Compound & Symmetry & Method & Remark & Result & experiment \\
\hline
CoGeMn$_3$ & P2$_1$3, no. 198 & r²SCAN & the magnetic order is undecided & maximum atomic magnetic moment μ$_{max}$ 3.81 Bohr magnetons; μ_0M_s 1.41 T; abs(P(E$_F$)) 11 %; lowest energy among non-FM spin configurations, referenced to FM -18 meV per magnetic atom & - \\
vanadium dihydride & I4/mmm, no. 139 & r²SCAN & - & maximum atomic magnetic moment μ$_{max}$ 1.32 Bohr magnetons; μ_0M_s 0.00 T; abs(P(E$_F$)) 0.00 %; lowest energy among non-FM spin configurations, referenced to FM -143 meV per magnetic atom & - \\
SmCrS3 & Pnma & r²SCAN & 4f moments left out & maximum atomic magnetic moment μ$_{max}$ 2.70 Bohr magnetons; μ_0M_s 0.00 T; lowest energy among non-FM spin configurations, referenced to FM -20 meV per magnetic atom & - \\
spiroffite (Mn$_2$O$_8$Te$_3$) & - & r2SCAN+U & - & maximum atomic magnetic moment μ$_{max}$ 4.17 Bohr magnetons; μ_0M_s 0.00 T; lowest energy among non-FM spin configurations, referenced to FM -11 meV per magnetic atom & - \\
ordered Hf$_{0.25}$Ti$_{0.75}$ & P6/mmm, no. 191 & r²SCAN & - & maximum atomic magnetic moment μ$_{max}$ 0.68 Bohr magnetons; μ_0M_s 0.00 T; abs(P(E$_F$)) 0.00 %; lowest energy among non-FM spin configurations, referenced to FM -12 meV per magnetic atom & - \\
Ca$_3$O$_6$Ru & R$\bar{3}$, no. 148 & r²SCAN & - & maximum atomic magnetic moment μ$_{max}$ 1.17 Bohr magnetons; μ_0M_s 0.17 T; abs(P(E$_F$)) 100 %; lowest energy among non-FM spin configurations, referenced to FM 17 meV per magnetic atom & - \\
NbO$_6$V$_2$ & P1, no. 1 & r2SCAN+U & - & maximum atomic magnetic moment μ$_{max}$ 1.45 Bohr magnetons; μ_0M_s 0.00 T; lowest energy among non-FM spin configurations, referenced to FM -4 meV per magnetic atom & - \\
Fe2Ge & P-3m1 & r²SCAN & - & maximum atomic magnetic moment μ$_{max}$ 2.86 Bohr magnetons; μ_0M_s 1.46 T; abs(P(E$_F$)) 44 %; lowest energy among non-FM spin configurations, referenced to FM 29 meV per magnetic atom & - \\
CoMn$_6$Ru & Cmmm, no. 65 & r²SCAN & - & maximum atomic magnetic moment μ$_{max}$ 3.64 Bohr magnetons; μ_0M_s 0.96 T; abs(P(E$_F$)) 3 %; lowest energy among non-FM spin configurations, referenced to FM -286 meV per magnetic atom & - \\
Ba$_4$Cu$_6$Nd$_2$O$_{13}$ & Pmmm, no. 47 & r²SCAN & 4f moments left out & maximum atomic magnetic moment μ$_{max}$ 0.49 Bohr magnetons; μ_0M_s 0.00 T; abs(P(E$_F$)) 0.00 %; lowest energy among non-FM spin configurations, referenced to FM -46 meV per magnetic atom & - \\
CuAl2-type iron distannide & - & r²SCAN & - & maximum atomic magnetic moment μ$_{max}$ 2.50 Bohr magnetons; μ_0M_s 0.00 T; abs(P(E$_F$)) 0.00 %; lowest energy among non-FM spin configurations, referenced to FM -63 meV per magnetic atom & ordered moment = 1.6 μB (tetragonal, for Fe, neutron diffraction) \\
tetratitanium heptaoxide & P1, no. 1 & r2SCAN+U & - & maximum atomic magnetic moment μ$_{max}$ 0.62 Bohr magnetons; μ_0M_s 0.00 T; lowest energy among non-FM spin configurations, referenced to FM -2 meV per magnetic atom & - \\
MnO$_7$Sr$_3$Ti & Cmcm, no. 63 & r²SCAN & - & maximum atomic magnetic moment μ$_{max}$ 2.44 Bohr magnetons; μ_0M_s 0.00 T; lowest energy among non-FM spin configurations, referenced to FM -18 meV per magnetic atom & - \\
B$_4$Co$_4$Li & P4$_2$/n, no. 86 & r²SCAN & - & maximum atomic magnetic moment μ$_{max}$ 0.62 Bohr magnetons; μ_0M_s 0.00 T; abs(P(E$_F$)) 0.00 %; lowest energy among non-FM spin configurations, referenced to FM -12 meV per magnetic atom & - \\
InMnPd$_2$ & Fm$\bar{3}$m, no. 225 & r²SCAN & the magnetic order is undecided & maximum atomic magnetic moment μ$_{max}$ 4.22 Bohr magnetons; μ_0M_s 0.80 T; abs(P(E$_F$)) 18 %; lowest energy among non-FM spin configurations, referenced to FM 1 meV per magnetic atom & ordered moment = 4.3 μB (powder, for Mn, neutron diffraction) \\
CaCr$_2$Se$_4$ & P2/m, no. 10 & r²SCAN & the magnetic order is undecided & maximum atomic magnetic moment μ$_{max}$ 2.97 Bohr magnetons; μ_0M_s 0.44 T; lowest energy among non-FM spin configurations, referenced to FM 0.0 meV per magnetic atom & - \\
ordered TiIn$_{0.8}$Al$_{0.2}$ & P4/mmm, no. 123 & r²SCAN & the magnetic order is undecided & maximum atomic magnetic moment μ$_{max}$ 0.90 Bohr magnetons; μ_0M_s 0.00 T; abs(P(E$_F$)) 0.00 %; lowest energy among non-FM spin configurations, referenced to FM -4 meV per magnetic atom & - \\
CuFNbO$_3$ & P$\bar{1}$, no. 2 & r2SCAN+U & - & maximum atomic magnetic moment μ$_{max}$ 0.73 Bohr magnetons; μ_0M_s 0.00 T; lowest energy among non-FM spin configurations, referenced to FM -2 meV per magnetic atom & - \\
Ca5MnO6 & C2/m & HSE06 & - & maximum atomic magnetic moment μ$_{max}$ 4.37 Bohr magnetons; μ_0M_s 0.00 T; lowest energy among non-FM spin configurations, referenced to FM -5 meV per magnetic atom & - \\
Fe$_6$LuSn$_6$ & P6/mmm, no. 191 & r²SCAN & - & maximum atomic magnetic moment μ$_{max}$ 2.71 Bohr magnetons; μ_0M_s 0.00 T; abs(P(E$_F$)) 0.00 %; lowest energy among non-FM spin configurations, referenced to FM -9 meV per magnetic atom & - \\
FeGe$_3$Mn$_2$ & Cmmm, no. 65 & r²SCAN & - & maximum atomic magnetic moment μ$_{max}$ 2.44 Bohr magnetons; μ_0M_s 0.81 T; abs(P(E$_F$)) 6 %; lowest energy among non-FM spin configurations, referenced to FM 7.6 meV per magnetic atom & - \\
CaF$_5$Mn & C2/c, no. 15 & r2SCAN+U & - & maximum atomic magnetic moment μ$_{max}$ 3.25 Bohr magnetons; μ_0M_s 0.00 T; lowest energy among non-FM spin configurations, referenced to FM -20 meV per magnetic atom & - \\
CrGeO$_6$Sb & P$\bar{4}$2$_1$m, no. 113 & r2SCAN+U & - & maximum atomic magnetic moment μ$_{max}$ 2.39 Bohr magnetons; μ_0M_s 0.00 T; lowest energy among non-FM spin configurations, referenced to FM -8 meV per magnetic atom & - \\
B$_2$GeNi$_5$O$_{10}$ & Pnma, no. 62 & r2SCAN+U & - & maximum atomic magnetic moment μ$_{max}$ 1.70 Bohr magnetons; μ_0M_s 0.00 T; lowest energy among non-FM spin configurations, referenced to FM -18 meV per magnetic atom & - \\